Calculated properties

## InGaS3 (Cmc2_1)
HSE06+D3(BJ) results
theoretical minimum direct band gap: 2.990 eV
expt.: InGaS3 (P61): band gap 2.73 eV (imaging spectroscopic ellipsometry)

## ScInN2 (P-4m2), +1.5% strain applied along the [001] axis
WC results
V/N: 14.8 Å³/atom

## In2PSb (I-42d)
DFT-PBEsol results
elastic stiffness c44: 34.07 GPa
highest zone-center phonon frequency of the computed cell: 307.5 cm⁻¹
Poisson's ratio (Hill): 0.292
estimated Vickers hardness (empirical correlation): 3.854 GPa
longitudinal wave speed cL in a polycrystal: 4.028 km/s
transverse acoustic velocity vT in polycrystalline form: 2.182 km/s

## NiAs-type BaO (P6_3/mmc), -1.2% strain applied along the [1-100] axis
DFT-PBEsol results
V/N: 19.8 Å³/atom

## Ca2Al3InO8 (Pm)
DFT-PBEsol results
V/N: 11.2 Å³/atom

## ScInOSe2 (P4/nmm)
DFT-PBEsol results
theoretical band-gap energy: 0.00 eV

## Mg2CdZnSe3S (Cm)
DFT-PBEsol results
relative permittivity εr (electronic contribution, averaged over directions): 5.762
orientationally averaged refractive index in the long-wavelength limit: 2.401

## FeCuN (P4/nmm), under 4 GPa
BEEF-vdW results
V/N: 10.1 Å³/atom

## Sr3Ga2O6 (I4/mmm)
DFT-PBEsol results
orientationally averaged refractive index in the long-wavelength limit: 2.050

## La2O3 (R-3c)
DFT-HSE06 results
theoretical band-gap energy: 5.16 eV
expt.: La2O3 (P-3m1): band gap 6.0 eV (indirect, approximate)

## CdPbAs2 (I-42d)
SCAN+rVV10 results
V/N: 29.3 Å³/atom

## Mg3Zn2O5 (R-3m), at 2 GPa
DFT-r2SCAN results
volumetric change: -1.087 %

## Y3ScO6 (R-3), -1% strain applied along the [11-20] axis
DFT-r2SCAN results
lowest zone-center optical phonon frequency (negative if imaginary): 107.9 cm⁻¹
relative permittivity εr (electronic contribution, averaged over directions): 3.857
orientationally averaged refractive index in the long-wavelength limit: 1.964

## Pb3MgSe2Te2 (R3m)
DFT-HSE06 results
lowest zone-center optical phonon frequency (negative if imaginary): 36.05 cm⁻¹

## Na2LiFe3O6 (C2/m)
LDA+U results
total magnetic moment per atom: 1.25 μB per atom

## LiRuAs2O6 (R3)
DFT-PBEsol results
remark: not the ground state; doubtful
lattice parameter c: 14.78 Å
⟨d⟩ from the As site to its 6 NNs: 2.300 Å

## CdZn3S3Te (P3m1)
DFT-PBEsol results
ΔHf: -0.59 eV per atom

## Pb3Si4Ge (Pm)
DFT-PBEsol results
V/N: 26.9 Å³/atom

## PtGe2 (Pnnm), (001) in-plane biaxial strain of -2%
DFT-r2SCAN results
longest center-to-vertex distance in the Ge coordination polyhedron: 2.519 Å
out-of-plane strain normal to (001): 4.198 %

## MoPt2Au2 (P-3m1), +2% uniaxial strain along [1-100], other dimensions held
DFT-r2SCAN results
electronic DOS in a window of about ±0.2 eV centered on the Fermi energy: 0.815 states/eV per atom
elastic strain energy: 5.419 meV atom⁻¹
uniaxial stress (+ tensile, − compressive): 5.094 GPa

## ScAgO2 (P6_3/mmc)
PET-OMAD-S (machine-learned potential) results
V/N: 13.5 Å³/atom

## Al2AsSb (P-4m2)
LDA (VWN) results
me*: 0.11 m0

## BaCoSiO6 (P312)
HSE12s results
remark: not the ground state; doubtful: the run may have ended in a false, metastable or unconverged electronic or spin state
maximum site-projected spin moment: 1.928 μB

## Pt2NiPdSi2 (P-4m2)
mBEEF results
remark: doubtful: it includes the strain energy of another functional's geometry
PtNiSi–PtPdSi mixing energy (P4/nmm endmembers as reference): 15.25 meV atom⁻¹

## CuAlSe2 (P6_3/mmc)
DFT (LDA) results
theoretical band-gap energy: 0.83 eV
expt.: CuAlSe2 (I-42d): band gap 2.67 eV (direct)

## FrCs3At4 (Im-3m)
DFT-r2SCAN results
relative permittivity εr (electronic contribution, averaged over directions): 3.420
orientationally averaged refractive index in the long-wavelength limit: 1.849
birefringence Δn (ne − no): 0.000

## Ge2Si (I4_1/amd), (110) in-plane biaxial strain of +2%
GFN1-xTB (tight binding) results
remark: doubtful: the gap is so narrow that the bands may be crossed or inverted
theoretical band-gap energy: 0.09 eV

## Bi2O2Te (I4/mmm)
DFT-HSE06 results
V/N: 20.1 Å³/atom

## w-BN (P6_3mc), (11-20) in-plane biaxial strain of -1%
DFT-r2SCAN results
remark: without LO-TO splitting
top zone-centre optical mode: 1156 cm⁻¹
expt.: unstrained BN (hexagonal, AA' stacking, P63/mmc): highest zone-centre phonon 1367 cm⁻¹ (infrared spectroscopy)

## Ac2SeSBr2 (P-4m2)
DFT-HSE06 results
remark: doubtful: it includes the strain energy of another functional's geometry
AcSBr–AcSeBr mixing energy (P4/nmm endmembers as reference): 11.03 meV atom⁻¹

## HfAgZn2 (Fm-3m)
DFT-HSE06 results
electronic DOS in a window of about ±0.2 eV centered on the Fermi energy: 0.379 states/eV per atom
avg. Fermi velocity vF: 6.544 10⁵ m/s
Hill shear modulus: 39.68 GPa
polycrystalline Young's modulus (Hill): 105.8 GPa
elastic stiffness c11: 134.6 GPa
elastic stiffness c12: 91.73 GPa

## Ca2LaTaO6 (R-3), under 20 GPa
OFR2 results
V/N: 12.6 Å³/atom